Calculated properties

Within DFT (PBEsol), AlCrB [P2/m] is found to have a cell volume per atom of 11 A^3/atom.

Nb7Hf2C6 [P1] was studied in DFT (PBEsol), where its cell volume per atom equals 13 A^3/atom.

Within BLYP, the (001) surface plane of LaCaSi2 [Cmcm] (film 6.6 angstroms in thickness) is found to have a DOS within ~0.2 eV of E_F of 0.413 states/eV per atom.

NiZn3O4 [Cmmm] was studied in SCAN (remark: not the ground state; doubtful: it includes the strain energy of another functional's geometry), where its formation energy equals -1.5 eV atom⁻¹.

Cd3Hg2Se5 [Cm] was studied in HSE06 hybrid DFT, where its calculated width of the largest electronic gap close to E_F equals 0.779 eV and its calculated HOMO-LUMO gap equals 0.779 eV.

GaCo2Ge2 [P-3m1] was studied in MACE-MPA-0 (machine-learned potential) (remark: without LO-TO splitting), where its top zone-centre optical mode equals 260 cm-1.

Within HISS, InKSbH [R3m] is found to have a m_e* of 0.11 m₀.

A Bi-on-Ta substitution (Bi_Ta) (3-fold site) in hexagonal perovskite Ta4Ba5O15 (substituted fraction x = 1/4) was studied in r2SCAN meta-GGA, where its cell parameter a equals 5.842 Å, its c lattice constant equals 11.92 Å, its ⟨d⟩ from the doped site to its 3 NNs equals 1.994 Å and its ΔV_atom/V_atom equals 2.106 %.

Within DFT (PBEsol), the (001) surface of Zr2CoSi2 [C2/m] (8.2 Å film) is found to have a work function φ of 3.4 eV.

The (110) surface plane of PtRhFeMg [F-43m] (film 8.6 angstroms in thickness) was studied in r2SCAN meta-GGA, where its work function φ equals 4.4 eV.

A (100) film of FePt2Ni8 (about 12 Å thick (on the ordered crystal's own axes), with Co for the outermost Pt) was studied in HSE06 hybrid DFT, where its net magnetization equals 1.1 μ_B/atom.

The (101) surface of Mo4Rh5Zn [P4/mmm] (10.8 Å film) was studied in DFT (PBEsol), where its work function φ equals 4.3 eV.

ZrSc2O [Cmmm] was studied in r2SCAN meta-GGA, where its formation energy equals -1.6 eV atom⁻¹.

Within SevenNet-l3i5+D3(BJ) (machine-learned potential), Ga6Se5S [Cm] is found to have a lowest ω_opt(Γ) (< 0 if imaginary) of 47.57 cm-1.

Within r2SCAN meta-GGA, a Ti-on-Mn substitution (Ti_Mn) in Sn6Mn6Y [P6/mmm] (substituted fraction x = 1/18) (remark: doubtful) is found to have an energy of substitution of -0.7 eV.

Within HISS, a Li-on-Na substitution (Li_Na) in double perovskite RuLa2NaO6 (substituted fraction x = 1/4) (remark: not the ground state) is found to have a calculated width of the largest electronic gap close to E_F of 3.373 eV, a calculated HOMO-LUMO gap of 3.373 eV, a total spin magnetic moment of the cell of 12 Bohr magnetons and a maximum local spin moment of 1.919 Bohr magnetons.

Al4Co3 [R3m] was studied in SevenNet-l3i5 (machine-learned potential), where its cell volume per atom equals 13 A^3/atom.

BaN3Br [P2_1/m] was studied in MACE-MPA-0 (machine-learned potential), where its θ_D from elastic constants equals 266.2 K.

A neutral Li vacancy (site 2 of 2) in Li2CaThTe4 [P2/m] (32-atom cell, from the pure elements) was studied in r2SCAN meta-GGA, where its formation energy equals 2.9 eV.

Within MS-B86bl, the (10-10) surface plane of ZnPd5 [P-62m] (film 4.1 angstroms in thickness) is found to have a work function φ of 4.3 eV.

A neutral In interstitial (In_i) in AlIn2ScN4 [Amm2] (periodic cell with 32 atoms) was studied in DFT-LDA, where its calculated width of the largest electronic gap close to E_F equals 0.914 eV and its calculated HOMO-LUMO gap equals 0.000 eV.

Within r2SCAN meta-GGA, ZnCaPH [R-3m] is found to have a hole effective mass (harmonic mean over directions) of 0.322 m₀.

Within DFT (PBEsol), the (110) surface plane of BiSnAu [F-43m] (film 9.7 angstroms in thickness) (remark: doubtful: the k-mesh, or the interpolation on it, may be too coarse) is found to have a work function φ of 4.3 eV.

Within HSE06 hybrid DFT, trirutile Ta2MgO6 is found to have a calculated width of the largest electronic gap close to E_F of 4.442 eV and a calculated HOMO-LUMO gap of 4.442 eV. In experiments on it, the band gap is 4.28 eV (absorption edge in optical transmission).